Crystal & Space group & System & Theory & Remark & Result & experiment \\
\hline
YBiAsCl3 & P-3 & - & DFT (r2SCAN) & - & r2SCAN high-frequency relative permittivity 5.67 & - \\
triclinic Er$_{10}$ZrCoNi$_{7}$Bi$_{11}$ & P1, #1 & - & r2SCAN+rVV10 & - & shear modulus μ 52 GPa & - \\
orthorhombic K$_{7}$AsS$_{2}$(210) & Pnma, #62 & - & r2SCAN+rVV10 & - & semilocal ionisation potential IP = E$_{vac}$ − E$_{V}$ 1.88 eV; depth of the conduction band minimum below the vacuum level in semilocal DFT 0.74 eV & - \\
tetragonal LiBa$_{2}$Sr$_{2}$AgSc$_{2}$HfO$_{8}$Te$_{2}$ & I$\bar{4}$m2, #119 & - & DFT (r2SCAN) & - & K$_{0}$ 91 GPa & - \\
tetragonal ThPd$_{3}$Au$_{4}$ & P4mm, #99 & - & DFT (r2SCAN) & - & mean atomic volume 18.2 Å3/atom & - \\
cubic Y$_{11}$Ni$_{60}$C$_{6}$ & Im$\bar{3}$m, #229 & - & DFT (r2SCAN) & - & mass density 8.00 g/cm^3; signed distance to the hull of all other phases (positive above) 19 meV per atom; energy of cohesion 5.04 eV per atom; density of states at the Fermi energy 0.65 per eV per atom & - \\
orthorhombic MgSiO$_{3}$ perovskite & - & - & hybrid DFT (HSE06) & - & calculated energy band gap 7.95 eV & MgSiO3 (enstatite, Pbca): band gap 8.8 eV (300 K, normal-incidence specular reflectance) \\
cubic PbZrO$_{3}$(211) & Pm$\bar{3}$m, #221 & - & DFT (r2SCAN) & perhaps lowered by a distortion & surface energy per unit area 0.91 J m-2 & - \\
monoclinic Cs$_{2}$RbCuWTeS$_{4}$ & P2$_{1}$/m, #11 & - & DFT-PBEsol & - & mean atomic volume 34.5 Å3/atom & - \\
K4Mn15S21 & C2/m & - & DFT (r2SCAN) & the magnetic order is undecided & largest atom-resolved magnetic moment 4.24 Bohr magnetons; magnetization 0.56 T; Fermi-level spin polarization magnitude 69 %; FM stabilisation energy against the most favourable competing order -5 meV per magnetic atom & - \\
orthorhombic SrMg$_{23}$O$_{24}$ & Cmmm, #65 & - & hybrid DFT (HSE06) & - & magnetization M 0.00 μ_B/atom & - \\
orthorhombic TiTa$_{2}$WP$_{4}$ & Pmm2, #25 & - & DFT (r2SCAN) & - & shear modulus μ 127 GPa; E 315 GPa & - \\
Cd3BeTe4 & P-43m & (210) surface & r2SCAN+rVV10 & - & surface energy per unit area 0.47 J m-2 & - \\
ScWC & Imma & (110) surface & DFT-PBEsol & - & surface energy per unit area 1.99 J m-2 & - \\
B2 RbF & - & - & r2SCAN+rVV10 & - & mean atomic volume 18.7 Å3/atom & RbF (Fm-3m): volume 22.43 Å³/atom (diffraction) \\
trigonal ordered TaSe$_{0.25}$S$_{1.75}$ & P$\bar{3}$m1, #164 & - & r2SCAN+rVV10 & - & K$_{0}$ 54 GPa & - \\
Lu3ScO6 & R-3 & - & hybrid DFT (HSE06) & - & calculated smallest direct band-gap energy E$_{g}$,dir 5.95 eV & - \\
monoclinic FePtP$_{6}$ & C2/m, #12 & interstitial He ($\mathrm{He_{i}}$) & BEEF-vdW & in a cell of 16 atoms & E$_{b}$ of one added He atom -0.13 eV; effective volume of one added helium atom 1.0 Å^3 & - \\
monoclinic KSb & P2$_{1}$/c, #14 & - & hybrid DFT (HSE06) & - & calculated energy band gap 1.23 eV & band gap 0.9 eV \\
orthorhombic V$_{8}$GeSi$_{9}$As$_{6}$ & Pmm2, #25 & - & DFT (r2SCAN) & - & magnetization M 0.00 μ_B/atom & - \\
hexagonal Hf$_{5}$Sb$_{3}$(11$\bar{2}$0) & P6$_{3}$/mcm, #193 & - & DFT (r2SCAN) & - & surface energy per unit area 1.19 J m-2 & - \\
HfTaSnB3 & Cmcm & - & DFT (r2SCAN) & - & mass density 10.85 g/cm^3; signed distance to the hull of all other phases (positive above) 182 meV per atom; energy of cohesion 6.67 eV per atom; density of states at the Fermi energy 0.22 per eV per atom & - \\
rhombohedral ordered Ba$_{0.75}$Sr$_{0.25}$O$_{2}$ & R$\bar{3}$, #148 & - & hybrid DFT (HSE06) & - & calculated energy band gap 4.26 eV & - \\
monoclinic Pb$_{15}$NiS$_{32}$ & C2, #5 & - & hybrid DFT (HSE06) & - & mean atomic volume 23.6 Å3/atom & - \\